Calculated properties

| formula | space group | case | theory | remark | result | measured |
|---|---|---|---|---|---|---|
| C4F12O5Sb2 | C2/c | at 4 GPa | r2SCAN+D3(BJ) | - | longest center-to-vertex distance in the C coordination polyhedron 1.339 Å; volume change -17.50 % | - |
| Fe5AlSi4 | P4/mmm | - | PBEsol | - | near-Fermi-level density of states (DOS, window half-width ≈ 0.2 eV) 0.348 states/eV per atom | - |
| Ti2PtSiGe | I4/m | - | r²SCAN | - | lattice constant a 8.906 Å; cell length c 7.663 Å; ρ 8.557 g/cm3; ⟨dNN⟩ 2.470 Å | - |
| 2H-CuAlO2 | P63/mmc | +4.5% shear strain between [1-100] and [0001] | HSE06 | - | ⟨dNN⟩ 1.877 Å; minimum first-shell distance around Cu 1.868 Å; longest center-to-vertex distance in the Cu coordination polyhedron 1.868 Å | - |
| CoCu2Al2 | I4/mmm | - | LDA | - | net magnetic moment μ 0.28 μB/atom | - |
| ZrTiO4 | P-421m | - | PBEsol | doubtful | static εr 201.1 | ZrTiO4 (phase not stated): static permittivity = 39 (ceramic, cation-ordered, at 8.6 GHz) |
| Ca4Mg2As2BiSb | Cm | - | r²SCAN | - | volume per atom 28.4 Å3/atom | - |
| MgMnTeO6 | P312 | at a pressure of 2 GPa | PBEsol | not the ground state | lattice constant a 4.957 Å; cell length c 4.485 Å; ρ 5.270 g/cm3; ⟨dNN⟩ 1.920 Å; minimum first-shell distance around Mg 2.130 Å; longest center-to-vertex distance in the Mg coordination polyhedron 2.130 Å | - |
| C6H10INO2 | P-1 | at a pressure of 8 GPa | r2SCAN+D3(BJ) | - | longest center-to-vertex distance in the N coordination polyhedron 1.023 Å; volume change -23.72 % | - |
| Sr2Ni6Sn | C2/m | under uniaxial strain of -1% in the [100] direction | HSE06 | - | volume per atom 16.7 Å3/atom | - |
| LiYbTe2 | R-3m | - | r²SCAN | - | effective mass of electrons 0.39 mₑ | - |
| Hf2VTiO8 | C222 | - | PBEsol | - | near-Fermi-level density of states (DOS, window half-width ≈ 0.4 eV) 0.289 states/eV per atom; spin polarization near the Fermi level 90.38 %; max. atomic spin moment ms 0.919 μB | - |
| NiCo2Si2 | Pmma | - | PET-OMat-S (machine-learned potential) | - | polycrystalline shear modulus in the Voigt-Reuss-Hill approximation 102.2 GPa; E_VRH 262.0 GPa; Poisson's ratio (Hill) 0.282; speed of sound (longitudinal, polycrystalline) 7.111 km s⁻¹; transverse wave speed cT in a polycrystalline solid 3.916 km s⁻¹; Debye temperature ΘD from the average sound velocity 573.9 K | - |
| Ag3AsO4 | R3c | under uniaxial strain of +1% in the [11-20] direction | PBEsol | - | strain energy 0.087 meV/atom; uniaxial normal stress (compression negative) 0.279 GPa | - |
| CsAlS2 | C2/c | under uniaxial strain of -2.25% in the [010] direction | evGW0@r2SCAN | - | theoretical min. direct gap 5.677 eV | - |
| InB3N2P2 | Pmm2 | +3% equibiaxial strain in (010) | mBJ | - | threshold energy for strong absorption (10 per micrometer) 1.246 eV; reflectance R at λ = 589 nm 31.91 %; n(589 nm) 2.955; extinction coefficient k at 589 nm 1.310; n(193 nm) 2.007; extinction coefficient k at 193 nm 0.809 | - |
| CsRbNa2Cd2O4 | C2 | under biaxial strain of +2.4% in the (001) plane, other dimensions fixed | HSE06 | - | theoretical band gap Eg 2.53 eV | - |
| GaAl2P3 | Cc | under uniaxial strain of -1% in the [100] direction | PBEsol | - | effective mass of electrons 0.33 mₑ | - |
| C2HCl5 | P21/c | - | HSE06+D3 | - | theoretical band gap Eg 6.51 eV | - |
| InSc2CSn | P4/mmm | - | vdW-DF | - | near-Fermi-level density of states (DOS, window half-width ≈ 0.2 eV) 0.401 states/eV per atom | - |
| NbS | P-6m2 | - | r2SCAN+rVV10+SOC | - | theoretical band gap Eg 0.00 eV | - |
| cubic CaSiO3 perovskite | Pm-3m | -2.25% biaxial strain in the (001) plane | WC | - | volume per atom 9.0 Å3/atom | unstrained CaSiO3 (P-1): volume = 12.56 Å³/atom (diffraction) |
| Au3Ni4In2 | C2/m | - | HSE06 | - | volume per atom 14.8 Å3/atom | - |
| ZrSnPtS6 | P3m1 | - | rev-vdW-DF2 | - | formation energy -0.90 eV/atom | - |